First-principles data

When B2 MnPd (Pm-3m) is calculated with DFT-PBEsol, the a is 3.051 Å. In experiments on it, a = 3.15 Å (diffraction).